DFT results

crystal & symmetry & method & volume [Å³/atom] & experiment \\
\hline
SiC & P3m1, #156 & GFN1-xTB (tight binding) & 11.5 & SiC (R3m): volume 10.34 Å³/atom (diffraction) \\
AgHgAsS3 & Cc & r2SCAN+D3(BJ) & 21.9 & volume 21.86 Å³/atom (diffraction) \\